Computed values

With HSE, we obtain for SnHfSr₂O₆ (space group I4/m, no. 87) a calculated energy gap of 5.89 eV.
With GGA-PBE, we obtain for ZnLa2TiO6 (space group R-3) a calculated energy gap of 3.08 eV. When ZnLa2TiO6 (P21/c) is measured, the band gap is 3.9 eV (powder, diffuse reflectance).
With PBE0, we obtain for ZrHf₂GeO₈ (space group Cm, no. 8) (using the Hf₂TiGeO₈ cell parameters) a calculated energy gap of 6.53 eV.
Calculations on SnGeSi4N8 (space group Pm) (+2.4% uniaxial strain along [100]) with HSE06@PBE yield a calculated energy gap of 3.95 eV.
Calculations on InCuTe₂ (space group R3m, no. 160) ((0001) plane strained biaxially by -0.8%) with GGA-PBEsol yield a calculated energy gap of 0.00 eV. In experiments on unstrained InCuTe2 (I-42d), the band gap is 1.06 eV.
Calculations on Cd₂AsI (space group R3m, no. 160) with r2SCAN+D3(BJ) yield a calculated energy gap of 0.16 eV.
Calculations on ZnSnSi₂O₆ (space group C2/c, no. 15) with HSE06@PBE yield a calculated energy gap of 4.23 eV.
With r²SCAN, we obtain for PtMg₃Se₂Te₂ (space group Pmmm, no. 47) a calculated energy gap of 0.00 eV.
Calculations on Sn₂GeTe₃ (space group P3̄m1, no. 164) (under +1.2% shear between [11̄00] and [0001]) with r²SCAN yield a calculated energy gap of 0.00 eV.
Calculations on wurtzite InN (space group P63mc) with HSE yield a calculated energy gap of 0.68 eV. In the lab, it shows a band gap of 0.7 eV (approximate).
Calculations on In₂Zr₃Ca₃C₂ (space group P4̄m2, no. 115) with r²SCAN yield a calculated energy gap of 0.00 eV.
With HSE, we obtain for a 2D sheet of C a calculated energy gap of 0.00 eV.
Calculations on WMoN2 (space group P3m1) with AM05 yield a calculated energy gap of 0.00 eV.
Calculations on Co₃PtGe₂Si₂ (space group Pm, no. 6) (ε_[001] = +2%, uniaxial) with TPSS yield a calculated energy gap of 0.00 eV.
Calculations on MgGeO3 (space group C2/c) with PW91 yield a calculated energy gap of 2.92 eV. Experimentally, MgGeO3 (Pbca) has an optical gap of 5.68 eV (polycrystal, 295 K, diffuse reflectance).
Calculations on BiLiO₃ (space group P2₁/c, no. 14) with HSE yield a calculated energy gap of 1.93 eV. When BiLiO3 (Pccn) is measured, the optical gap is 1.63 eV (diffuse reflectance).
Calculations on GaCd₂CuS₄ (space group I4̄2m, no. 121) with GGA-PBE yield a calculated energy gap of 0.51 eV.
Calculations on Ge₃Si₃N₈ (space group P6̄, no. 174) ((0001) plane strained biaxially by -2.25%) with HSE06@PBE yield a calculated energy gap of 4.79 eV.
With HSE03, we obtain for Li2SrTaNbSe7 (space group Cmmm) (remark: doubtful: the step to a band edge, which was taken from another method's bands, may not hold here) a calculated energy gap of 0.00 eV.
Calculations on Ti₂CaBaO₆ (space group P4/mmm, no. 123) ((110) plane strained biaxially by -2.4%) with r²SCAN yield a calculated energy gap of 2.13 eV.
Calculations on TaSiC₂ (space group P3m1, no. 156) (under 3 GPa) with GGA-PBEsol yield a calculated energy gap of 0.00 eV.
With GGA-PBE, we obtain for AlGaSb₂ (space group Cm, no. 8) (under +2.25% shear between [100] and [010]) a calculated energy gap of 0.00 eV.
Calculations on TiSiC₂ (space group P3m1, no. 156) with GGA-PBE yield a calculated energy gap of 1.13 eV.
Calculations on NiAs-type TiAs (space group P6₃/mmc, no. 194) (under biaxial strain of +1.6% in the (0001) plane, other dimensions fixed) with GGA-PBEsol yield a calculated energy gap of 0.00 eV.
Calculations on Sr₃P₄ (space group Fdd2, no. 43) with PBE+D3(BJ) yield a calculated energy gap of 0.90 eV.
Calculations on NbRh (space group Pmma) (+1% uniaxial strain along [010]) with GGA-PBEsol yield a calculated energy gap of 0.00 eV. In experiments on unstrained NbRh (B19, Pmma), the band gap is 0 eV (a metal, no gap).
Calculations on a 2D sheet of GaInSSe (both in-plane lattice constants changed by +0.75%) with HSE06@PBE yield a calculated energy gap of 2.19 eV.
Calculations on VHf₂N₃ (space group P2/m, no. 10) with HSE yield a calculated energy gap of 0.00 eV.
With HSE, we obtain for NbLaO₄ (space group P4̄m2, no. 115) (using the YNbO₄ cell parameters) a calculated energy gap of 2.64 eV. When unstrained NbLaO4 (monoclinic fergusonite, C2/c) is measured, the band gap is 4.35 eV (powder, UV-vis diffuse reflectance).
With GGA-PBEsol, we obtain for PbSrAsI (space group R3m, no. 160) a calculated energy gap of 1.35 eV.
Calculations on Ti₂PbCaO₆ (space group Pmm2, no. 25) (using the SrPbTi₂O₆ cell parameters) with PBE0 yield a calculated energy gap of 4.74 eV.
With LDA, we obtain for AgTl₅Se₃ (space group P6̄2m, no. 189) a calculated energy gap of 0.00 eV.